Simulation summary

PET-MAD-S 1.6+D3(BJ) (machine-learned potential) gives In2GaAlP4 [R3m] (-2.4% uniaxial strain along [11-20]) an average volume per atom of 22.4 A^3/atom.
PET-OMat-S (machine-learned potential) predicts that rutile SnO₂ has an average volume per atom of 12.6 A^3/atom. Experimentally, it has a volume of 11.92 Å³/atom (diffraction).
PET-OMat-S (machine-learned potential) gives Co₂Ta [Fd3̄m] (ε_biax = +1% in the (111) plane) an average volume per atom of 12.8 A^3/atom. In the lab, unstrained Co2Ta (Fd-3m) shows a volume of 12.59 Å³/atom (diffraction).
DFT (PBEsol) gives ZnCdO₂ [Cm] (initial space group Cm, form 1) an average volume per atom of 13.9 A^3/atom.
LDA+U gives H2NiO2 [P-3m1] an average volume per atom of 7.1 A^3/atom. Experimentally, it has a volume of 7.80 Å³/atom (293 K, diffraction).
MACE-MPA-0 (machine-learned potential) predicts that SnSi₃C₄ [P4̄3m] (ε_biax = -1% in the (111) plane) has an average volume per atom of 11.6 A^3/atom.
DFT-LDA predicts that Zr₅TaC₄Si₂ [P3̄m1] has an average volume per atom of 14.2 A^3/atom.
DFT (PBE) gives vacancy-ordered double perovskite PdCs₂I₆ an average volume per atom of 44.4 A^3/atom.
MEAM (force field) gives Cu₅Pt [Cmmm] ([001] axis strained uniaxially by -1%) an average volume per atom of 12.4 A^3/atom.
PBE+D3(BJ) gives Hf2SSe2Te [P3m1] (P3m1 order with 20% unlike pairs) an average volume per atom of 24.5 A^3/atom.
DFT (PBE) gives SnCr₃N [R3̄m] an average volume per atom of 12.4 A^3/atom.
PET-OMat-S (machine-learned potential) gives MnP-type NiGe ([100] axis strained uniaxially by -2.25%) an average volume per atom of 13.6 A^3/atom. Experimentally, unstrained NiGe (Pnma) has a volume of 13.40 Å³/atom (diffraction).
DFT (PBEsol) predicts that Cu₃AuSb₄ [P2/m] has an average volume per atom of 20.0 A^3/atom.
PET-OMat-S (machine-learned potential) gives RhCo4Ni2 [R3m] an average volume per atom of 11.4 A^3/atom.
DFT (PBEsol) predicts that ZnCd₂MgO₄ [P3m1] (ε_biax = -1.2% in the (101̄0) plane) has an average volume per atom of 13.8 A^3/atom.
GFN1-xTB (tight binding) predicts that AlB₃As₄ [P4̄3m] has an average volume per atom of 15.1 A^3/atom.